First-principles data

## MgSc$_2$CSb (P2/m), point defect Si$_{C}$, 1 in 6
OFR2 results
remark: doubtful: it includes the strain energy of another functional's geometry
substitution energy: 2.35 eV

## ordered Mg$_{0.2}$Cd$_{0.8}$O(110) surface (I4/mmm), 4.6 Å film
PBEsol results
conduction band minimum below the vacuum level: 4.58 eV

## Sr$_2$Ca$_3$Ir$_2$ (P-1)
HSE06 results
calculated electronic band gap: 0.00 eV

## FeCo4Pt (P6/mmm), (10-10) surface, 10.4 Å film
HSE06 results
remark: doubtful: it includes the strain energy of another functional's geometry
E$_{surf}$: 1.78 J m⁻²

## Cu$_2$MnSiS$_4$ (I-42m)
r2SCAN results
maximum spin magnetic moment on a single atom: 4.334 μB
measured: Cu2MnSiS4 (Pmn21): ordered moment 4.1 μB (for Mn, 2 K, neutron powder diffraction)

## La$_3$Pt$_4$Ge$_2$(010) surface (C2/m), 6.5 Å film
PBEsol results
average DOS within approximately ±0.2 eV of the Fermi level: 0.847 states/eV per atom

## ordered In$_{0.4}$Ga$_{0.6}$Sb (F222)
r2SCAN results
a-axis lattice constant: 3.163 Å
b: 7.940 Å
c-axis length: 40.01 Å

## Bi3S4 (R-3m), P substituting for S (3-fold site), 1 in 16
r2SCAN+D3(BJ) results
substitution energy: 0.58 eV

## CsZn4As3 (P4/mmm, no. 123), Ra_{Cs}, site fraction 1/4
r2SCAN results
substitution energy: -0.46 eV

## CaPS3, neutral P vacancy in a sheet, 40-atom cell
r2SCAN+D3(BJ)-ATM results
remark: doubtful
conduction band minimum below the vacuum level: 3.84 eV

## CaPd2O4 (I41/a), neutral Ca vacancy, 28-atom cell
r2SCAN results
average DOS within approximately ±0.4 eV of the Fermi level: 0.772 states/eV per atom

## Nb4Pt (Fmmm)
HSE06 results
average DOS within approximately ±0.4 eV of the Fermi level: 0.849 states/eV per atom

## IrRh$_5$Co$_8$ (C2)
r2SCAN results
average DOS within approximately ±0.4 eV of the Fermi level: 1.009 states/eV per atom
spin polarisation in the vicinity of the Fermi level: -38.21 %
maximum spin magnetic moment on a single atom: 2.169 μB

## LaAg2Sn2 (P4/nmm)
r2SCAN results
average DOS within approximately ±0.4 eV of the Fermi level: 0.376 states/eV per atom

## CsMgTlCl$_6$(11-20) surface (P312), 9.9 Å film
HSE06 results
mean nearest-neighbor separation: 2.560 Å
geometric slab thickness excluding atomic radii: 10.01 Å
minimum distance between any two atoms: 2.284 Å

## InGa$_5$Se$_5$S (Cm), two-dimensional crystal, 2 layers
r2SCAN+D3(BJ)-ATM results
calculated electronic band gap: 1.96 eV

## Sb2Se2Te (R-3m), Au substituting for Sb, 1 in 26
PET-OMat-S (machine-learned potential) results
remark: doubtful: it includes the strain energy of another functional's geometry
substitution energy: 1.00 eV

## MgMoO4 (Cmcm), S substituting for O (3-fold site), 1 in 24
HSE06 results
a-axis lattice constant: 5.823 Å
b: 8.727 Å
c-axis length: 6.561 Å
⟨d$_{NN}$⟩ at the dopant site: 2.188 Å
relative change in volume per atom: 4.578 %

## Ta$_4$Mo$_3$ (C2/m)
r2SCAN+rVV10 results
average DOS within approximately ±0.2 eV of the Fermi level: 0.702 states/eV per atom

## Ba2MnO3 (C2/c), Rb substituting for Ba (site 2 of 2), 1 in 8
r2SCAN results
remark: not the ground state
substitution energy: 1.94 eV

## CrAg$_3$S$_4$ (I-42m), point defect Br$_{S}$, 1 in 16
vdW-DF-C09 results
remark: doubtful: it includes the strain energy of another functional's geometry
substitution energy: -0.28 eV

## Sr$_3$Ag$_9$In$_2$ (C2/m), point defect Ba$_{Sr}$ (18-fold site), 1 in 6
HSE06 results
average DOS within approximately ±0.4 eV of the Fermi level: 0.377 states/eV per atom

## iron disilicide (P4/mmm), point defect Ni$_{Si}$, 1 in 16
HSE06 results
substitution energy: 0.31 eV

## V6Mo5Ir (Immm), neutral Mo-on-V antisite (8-fold site), 24-atom cell
r2SCAN results
average outward relaxation of the first-neighbor shell around the defect: 0.017 Å
largest displacement magnitude among host-lattice atoms: 0.032 Å